Co3Sn2S2 (R-3m): calculated and measured properties

Highest zone-center phonon (calculated without LO-TO splitting). Calculations give 420 cm⁻¹ with DFT (r2SCAN). Experiment gives 385.1 cm⁻¹ (Helicity-resolved Raman scattering at room temperature).